r2SCAN meta-GGA gives FrAlTe2 in P63/mmc, hexagonal (remark: without LO-TO splitting) a highest-frequency Γ mode without LO–TO splitting of 300 cm⁻¹.
GGA-PBEsol predicts that CsK2ScP2O8 in P-3m1, trigonal (-1.2% uniaxial strain along [11-20]) (remark: without LO-TO splitting) has a highest-frequency Γ mode without LO–TO splitting of 1140 cm⁻¹.
rVV10 gives NbMoSe3Te in P3m1, trigonal (-2% biaxial strain in the (0001) plane) (remark: without LO-TO splitting) a highest-frequency Γ mode without LO–TO splitting of 294 cm⁻¹.
r2SCAN meta-GGA gives K2LuGaO4 in P2/m (remark: without LO-TO splitting) a highest-frequency Γ mode without LO–TO splitting of 564 cm⁻¹.
HSE06 hybrid DFT predicts that PtPdSi4 in P4/mmm, tetragonal (remark: without LO-TO splitting) has a highest-frequency Γ mode without LO–TO splitting of 406 cm⁻¹.
r2SCAN meta-GGA predicts that Ga3AlAs3Bi in R3m, rhombohedral (remark: without LO-TO splitting) has a highest-frequency Γ mode without LO–TO splitting of 332 cm⁻¹.
MACE-MPA-0 (machine-learned potential) gives RhCuTe4 in P2/m, monoclinic (at 2 GPa) (remark: without LO-TO splitting) a highest-frequency Γ mode without LO–TO splitting of 204 cm⁻¹.
GGA-PBEsol gives Ge4Se2STe in Cmmm, orthorhombic (remark: without LO-TO splitting) a highest-frequency Γ mode without LO–TO splitting of 181 cm⁻¹.
GGA-PBEsol predicts that TiGaSi in Cmcm, orthorhombic (+2.4% biaxial strain in the (001) plane, other dimensions held) (remark: without LO-TO splitting) has a highest-frequency Γ mode without LO–TO splitting of 380 cm⁻¹.
MACE-MPA-0+D3(BJ) (machine-learned potential) predicts that Sr2SnO4 in Cmce, orthorhombic (-2% biaxial strain in the (100) plane) (remark: without LO-TO splitting) has a highest-frequency Γ mode without LO–TO splitting of 758 cm⁻¹.
HSE06 hybrid DFT gives Pd3Mg in I4/mmm, tetragonal (remark: without LO-TO splitting) a highest-frequency Γ mode without LO–TO splitting of 247 cm⁻¹.
As measured, CBrN (Pmmn) at ambient pressure has a highest zone-centre phonon of 2190 cm⁻¹ (polycrystal, 78 K, Raman). HSE06+D3 gives CBrN in Pmmn (at 2 GPa) (remark: without LO-TO splitting) a highest-frequency Γ mode without LO–TO splitting of 2339 cm⁻¹.
r2SCAN meta-GGA predicts that V2CrFe in Fm-3m, cubic (remark: without LO-TO splitting) has a highest-frequency Γ mode without LO–TO splitting of 311 cm⁻¹.
GGA-PBEsol gives TiMoNbIr in F-43m, cubic (remark: without LO-TO splitting) a highest-frequency Γ mode without LO–TO splitting of 242 cm⁻¹.
SevenNet-0 (machine-learned potential) predicts that Cs3AsO4 in P63, hexagonal (remark: without LO-TO splitting) has a highest-frequency Γ mode without LO–TO splitting of 749 cm⁻¹.
HSE06 hybrid DFT predicts that epsilon-Fe (+1.5% biaxial strain in the (11-20) plane) (remark: without LO-TO splitting) has a highest-frequency Γ mode without LO–TO splitting of 312 cm⁻¹.
GGA-PBEsol predicts that Ta2Ti in I4/mmm, tetragonal (remark: without LO-TO splitting) has a highest-frequency Γ mode without LO–TO splitting of 207 cm⁻¹.
GGA-PBEsol predicts that thortveitite (Sc2Si2O7) in C2/m (remark: without LO-TO splitting) has a highest-frequency Γ mode without LO–TO splitting of 1129 cm⁻¹.
PET-MAD-S 1.6 (machine-learned potential) gives moncheite (PtTe2) (+1.5% shear strain between [1-100] and [11-20]) (remark: without LO-TO splitting) a highest-frequency Γ mode without LO–TO splitting of 163 cm⁻¹.
PET-OMat-S (machine-learned potential) predicts that Sc2NbSiO7 in Cm (remark: without LO-TO splitting) has a highest-frequency Γ mode without LO–TO splitting of 961 cm⁻¹.
HSE06 hybrid DFT predicts that CsAuS3 in C2/c, monoclinic (remark: without LO-TO splitting) has a highest-frequency Γ mode without LO–TO splitting of 471 cm⁻¹.
DFT-LDA predicts that SnGeO2 in P4mm, tetragonal (-4.5% biaxial strain in the (001) plane) (remark: without LO-TO splitting) has a highest-frequency Γ mode without LO–TO splitting of 574 cm⁻¹.
r2SCAN meta-GGA gives SrPdH6 in R-3m, rhombohedral (-0.75% uniaxial strain along [0001]) (remark: without LO-TO splitting) a highest-frequency Γ mode without LO–TO splitting of 2036 cm⁻¹.
GGA-PBEsol predicts that Rh2Ni2Mg3In in Fmmm, orthorhombic (-1.5% biaxial strain in the (100) plane) (remark: without LO-TO splitting) has a highest-frequency Γ mode without LO–TO splitting of 356 cm⁻¹.
GGA-PBEsol gives HfTe in P-6m2 (remark: without LO-TO splitting) a highest-frequency Γ mode without LO–TO splitting of 186 cm⁻¹.
r2SCAN meta-GGA gives BaCuGe3 in I4mm, tetragonal (remark: without LO-TO splitting) a highest-frequency Γ mode without LO–TO splitting of 204 cm⁻¹.
In experiments on Si0.5Ge0.5 (diamond-type random alloy, Fd-3m), the highest zone-centre phonon is 490 cm⁻¹ (film, 300 K, Raman scattering). Tersoff (force field) predicts that SiGe in Amm2, orthorhombic (remark: without LO-TO splitting) has a highest-frequency Γ mode without LO–TO splitting of 497 cm⁻¹.
MACE-MPA-0 (machine-learned potential) predicts that BiAlPAs in Cc, monoclinic (remark: without LO-TO splitting) has a highest-frequency Γ mode without LO–TO splitting of 331 cm⁻¹.
rVV10 gives HfSn2S5Se in P3m1 (remark: without LO-TO splitting) a highest-frequency Γ mode without LO–TO splitting of 332 cm⁻¹.
GGA-PBEsol predicts that Pt7Ni in Fm-3m (+2% biaxial strain in the (001) plane, other dimensions held) (remark: without LO-TO splitting) has a highest-frequency Γ mode without LO–TO splitting of 193 cm⁻¹.
r2SCAN meta-GGA predicts that Ag2SeI4 in I4/m, tetragonal (on the lattice of Ag2TeI4) (remark: without LO-TO splitting) has a highest-frequency Γ mode without LO–TO splitting of 135 cm⁻¹.
GGA-PBEsol predicts that Li8Al in I4/mmm, tetragonal (remark: without LO-TO splitting) has a highest-frequency Γ mode without LO–TO splitting of 343 cm⁻¹.